DFT results

Calculations on Pd3MoSi5 in P3m1, #156 with HSE06 yield an E_f of -0.13 eV atom⁻¹.
With LDA, we obtain for NiCaSi2 in P63/mmc, #194 a density of states N(E) averaged over approximately EF ± 0.2 eV of 0.317 states/eV per atom.
Calculations on CdMg2SSe2 in Imm2 with MACE-MPA-0 (machine-learned potential) (remark: without LO-TO splitting) yield an ω_max(Γ) of 314 cm^-1.
With PBEsol, we obtain for YLa3Zn2O8 in Amm2, #38 an onset energy of strong light absorption (abs. coeff. 10/μm) of 4.400 eV, a 589 nm reflectivity of 16.92 %, a real part of the complex refractive index at 589 nm of 2.398, an optical extinction coefficient at a wavelength of 589 nm of 0.000, a real part of the complex refractive index at 193 nm of 2.692 and an optical extinction coefficient at a wavelength of 193 nm of 1.252.
With r2SCAN, we obtain for Sn2GaBa2 in Cmc21, #36 (cell parameters taken from Ba2GaBi2) an average nearest-neighbor distance of 3.138 Å and a Sn-site bond distance averaged over the first neighbor shell of 3.385 Å.
With PET-OMat-S (machine-learned potential), we obtain for CuMo2Al3 in P4/mmm, #123 a lowest optical-branch frequency at the BZ center (negative for an imaginary mode) of 81.11 cm^-1.
With r2SCAN, we obtain for Bi2Ge2O7 in Fd-3m, #227 (-1.2% [001] uniaxial strain) an electron effective mass m* of 0.55 m0.
Calculations on Ba2PtHgN in P4/mmm with HSE06 yield a cell volume per atom of 26.6 Å³ per atom.
With HSE06+D3, we obtain for C5FeO5 in C2/c, #15 a theoretical Eg of 4.90 eV.
Calculations on Sc3C2 in P-3m1 with r2SCAN+SOC yield an E_f of -0.66 eV atom⁻¹.
With WC, we obtain for RhSrRbF6 in F-43m, #216 an E_f of -2.54 eV atom⁻¹.
Calculations on Ru2B3 in P63/mmc, #194 (under biaxial strain of -1% in the (11-20) plane) with PBEsol yield a density of states N(E) averaged over approximately EF ± 0.2 eV of 0.193 states/eV per atom, a total energy per atom referenced to zero strain of 4.176 meV/atom and a half-trace of the in-plane stress tensor (compression negative) of -7.088 GPa.
With PBEsol, we obtain for BaMgIn3 in I-4m2 (+1.5% uniaxial strain along [100]) a theoretical Eg of 0.00 eV.
With HSE06, we obtain for Mn3W4 in R-3m, #166 a net magnetization of 1.54 μB per atom.
With BEEF-vdW, we obtain for Zn2BaP2 in P-3m1, #164 an E_f of -0.68 eV atom⁻¹.
With MACE-MPA-0 (machine-learned potential), we obtain for Fe6Mn in C2/m, #12 (remark: not the ground state) an E_f of 0.09 eV atom⁻¹.
With PBEsol, we obtain for CaIn2GeO6 in R-3 a cell volume per atom of 13.2 Å³ per atom.
With PET-OMat-S (machine-learned potential), we obtain for In2AlB2N5 in R3m a cell volume per atom of 10.7 Å³ per atom.
Calculations on ZnLaSi2 in P21/m, #11 (-0.75% [100] uniaxial strain) with AM05 yield a density of states N(E) averaged over approximately EF ± 0.2 eV of 0.363 states/eV per atom.
With r2SCAN, we obtain for Fe5Ga2Si in I4/mmm (remark: doubtful: it includes the strain energy of another functional's geometry) an E_f of 0.02 eV atom⁻¹.
With HSE06, we obtain for CaGe2S3 in I4/mmm, #139 (cell parameters taken from CaSn2S3) an average nearest-neighbor distance of 2.640 Å and a mean bond length between the Ge site and its 6 nearest neighbours of 2.865 Å.
Calculations on delafossite copper indium oxide in R-3m, #166 (-0.5% [1-100] uniaxial strain) with LDA (remark: without LO-TO splitting) yield an ω_max(Γ) of 675 cm^-1. Measurements on unstrained CuInO2 (3-layer polytype, R-3m) find a highest zone-centre phonon of 678 cm⁻¹ (powder, Raman).
With r2SCAN, we obtain for AlFe2Cr in P4/mmm, #123 (remark: without LO-TO splitting) an ω_max(Γ) of 401 cm^-1.
Calculations on SbTeSe4 in C2/c, #15 (+1.5% (001) biaxial strain, out-of-plane dimension fixed) with rev-vdW-DF2 yield a density of states N(E) averaged over approximately EF ± 0.4 eV of 0.396 states/eV per atom, a total energy per atom referenced to zero strain of 3.489 meV/atom and a half-trace of the in-plane stress tensor (compression negative) of 1.416 GPa.
Calculations on rutile SnO2 in P42/mnm (-0.8% uniaxial strain along [110]) with HSE06 yield a cell volume per atom of 11.9 Å³ per atom. When unstrained SnO2 (P42/mnm) is measured, the volume is 11.97 Å³/atom (diffraction).
Calculations on Sn2ZnCa4 in R-3m, #166 with PET-OMat-S (machine-learned potential) yield a compression modulus of 32 GPa.
With r2SCAN+SOC, we obtain for Cu3Mo4 in Fmmm, #69 (cell parameters taken from Mo4Ag3) a theoretical Eg of 0.00 eV.
With SCAN, we obtain for Al3Mn4Cr2 in P-3m1, #164 a theoretical Eg of 0.00 eV.
With HSE06, we obtain for NiRhVTi5 in Pmm2, #25 a density of states N(E) averaged over approximately EF ± 0.2 eV of 0.711 states/eV per atom.
Calculations on NbPdSi in Pnma (+1% biaxial strain in the (001) plane) with HSE12 yield a theoretical Eg of 0.00 eV.
Calculations on SnZrS2Se2 in P3m1, #156 (under biaxial strain of -2.4% in the (0001) plane) with r2SCAN+D3(BJ) yield a relative change in the (0001) interplanar spacing of 1.348 %.
Calculations on K2TeF2Cl4 in I4/mmm, #139 with r2SCAN yield an E_f of -1.79 eV atom⁻¹.